Simulation summary

[PBEsol+D3(BJ)] ZnSnF₆ [No. 149]: computed energy gap = 3.71 eV
[PBEsol+DMFT] ordered Ta₀.₅Nb₀.₅N [No. 26]: computed energy gap = 0.00 eV
[r2SCAN] Ba₄PbO₅ [No. 79], (001)-plane biaxial strain: +3%: computed energy gap = 2.83 eV
[PBEsol] Fe₅NiGa₂ [No. 139]: computed energy gap = 0.00 eV
[HSE06] Zr₂N₂Se [No. 194], at a pressure of 8 GPa: computed energy gap = 1.14 eV
[mBEEF] ordered KLiCdSe₁.₅S₀.₅ [No. 5]: computed energy gap = 2.30 eV
[HSE06] Cu2GaAlO4 [P-3m1], at 4 GPa: computed energy gap = 2.99 eV [lab value: CuAl0.5Ga0.5O2 (alloy, R-3m) at ambient pressure: band gap = 2.84 eV (optical absorption)]
[HSE06+D3(BJ)] BiPSe3 [R3m], at 3 GPa: computed energy gap = 0.49 eV
[r2SCAN+D3(BJ)-ATM] ordered Mg₂Sn₀.₅Si₀.₅O₄ [No. 82]: computed energy gap = 3.61 eV
[r2SCAN] SrCu₂Sn₂ [No. 12], uniaxial strain ∥ [001]: -1%: computed energy gap = 0.00 eV
[WC] YScInN3 [P3m1], -2.25% biaxial strain in the (10-10) plane, other dimensions held: computed energy gap = 1.01 eV
[PBEsol] Li₂AgAuSnS₄ [No. 23]: computed energy gap = 0.81 eV
[AM05] SrAgZn [Imm2]: computed energy gap = 0.00 eV
[revM11] Al₃NAs₂ [No. 119], (001)-plane biaxial strain: +1.5%: computed energy gap = 5.88 eV
[HSE12] AlBN2 [Cm], at 3 GPa: computed energy gap = 4.60 eV
[LDA+U] Cu2SiO4 [I-42d], +1.6% biaxial strain in the (001) plane, other dimensions held: computed energy gap = 0.15 eV
[PBEsol] Rb₂TeCl₄I₂ [No. 87]: computed energy gap = 1.91 eV
[GW (G0W0@r2SCAN)] Ba2SiGeO6 [P21]: computed energy gap = 6.53 eV
[LC-ωPBE] Cd3HgZn2Se6 [P3m1], on the lattice of Cd3HgZn2S6: computed energy gap = 6.18 eV
[MVS] Cd₃HgZn₂Te₆ [No. 156], at a pressure of 0.5 GPa: computed energy gap = 1.88 eV
[HSE06] HfSeTe [No. 156] (remark: doubtful): computed energy gap = 0.35 eV
[LDA] Sr2ScSbO6 [I4/m]: computed energy gap = 3.72 eV
[Hartree-Fock] K₄H₂ClBr [No. 10], at a pressure of 2 GPa: computed energy gap = 11.68 eV
[r2SCAN] BeZn4SeTe4 [Imm2], -1.5% biaxial strain in the (001) plane: computed energy gap = 1.87 eV